Calculated properties

LDA run on InSc8 (space group I4/mmm) (remark: doubtful: it includes the strain energy of another functional's geometry) finished: formation enthalpy = -0.07 eV per atom
PBEsol run on PbTe2 (space group I4/mcm), strained +6.75% in shear between [110] and [001] finished: min. optical phonon freq. at Γ (imag. as negative) = -31.52 cm^-1
r2SCAN run on BaAuAl2Ge (space group I4mm) finished: average DOS within approximately ±0.2 eV of the Fermi level = 0.276 states/eV per atom, direction-averaged ω_p = 3.857 eV, ħω_p,ab = 4.509 eV, c-axis unscreened plasma energy = 1.994 eV, ⟨ρλ⟩ (orientational average) = 23.45 10⁻¹⁶ Ω m², basal-plane ρλ = 17.41 10⁻¹⁶ Ω m²
r2SCAN run on CuSn2 (space group Fm-3m) finished: formation enthalpy = 0.10 eV per atom
r2SCAN run on Co2Si2V (space group I4/mmm) finished: min. optical phonon freq. at Γ (imag. as negative) = 128.3 cm^-1
HSE06 run on MoRuTiV (space group F-43m) (remark: doubtful: it includes the strain energy of another functional's geometry) finished: formation enthalpy = -0.42 eV per atom
PBEsol run on Hf2NSe (space group P63/mmc) (remark: without LO-TO splitting) finished: highest phonon wavenumber at q = 0 (without LO–TO splitting) = 535 cm^-1
PBEsol run on Ag2S4SiZn (space group Pc), -2% axial strain in the [001] direction finished: min. optical phonon freq. at Γ (imag. as negative) = 36.93 cm^-1
r2SCAN run on CoSe (space group P63/mmc) finished: cell volume per atom = 14.4 Å^3/atom; vs experimental value: volume = 15.12 Å³/atom (diffraction)
HSEsol run on Pd2W (space group Immm), +2% equibiaxial strain in (001) finished: average DOS within approximately ±0.2 eV of the Fermi level = 0.414 states/eV per atom, average band velocity magnitude at E_F = 6.770 10⁵ m/s, energy difference ΔE with respect to the unstrained lattice = 19.50 meV per atom, average in-plane stress (tensile positive) = 10.48 GPa
LDA run on K2LiAlH6 (space group Fm-3m), -0.8% biaxial strain in the (001) plane finished: computed energy band gap = 2.14 eV
r2SCAN run on Mg3S4Sr (space group P4/mmm) finished: crystal density = 2.919 g/cm^3, mean NN distance = 2.571 Å, lattice parameter along the a axis = 3.915 Å, lattice parameter c = 10.72 Å, Mg-site bond length averaged over the 6 nearest neighbours = 2.717 Å
r2SCAN run on InSr4Zn (space group P4/mmm) finished: average DOS within approximately ±0.2 eV of the Fermi level = 0.786 states/eV per atom, direction-averaged ω_p = 3.396 eV, ħω_p,ab = 3.461 eV, c-axis unscreened plasma energy = 3.261 eV, ⟨ρλ⟩ (orientational average) = 21.50 10⁻¹⁶ Ω m², basal-plane ρλ = 20.72 10⁻¹⁶ Ω m²
PBEsol run on Hf2S (space group P63/mmc), +1.5% biaxial strain in the (0001) plane (remark: without LO-TO splitting) finished: highest phonon wavenumber at q = 0 (without LO–TO splitting) = 321 cm^-1
r2SCAN run on AlCuMg (space group Imma), under 10 GPa pressure finished: min. optical phonon freq. at Γ (imag. as negative) = 120.0 cm^-1
PBEsol run on As2BaMg2O8 (space group R-3), under 6 GPa pressure finished: min. optical phonon freq. at Γ (imag. as negative) = 106.8 cm^-1, relative permittivity ε_r (electronic contribution, averaged over directions) = 3.393, orientationally averaged refractive index in the long-wavelength limit = 1.842, optical anisotropy Δn (n_e − n_o) = -0.025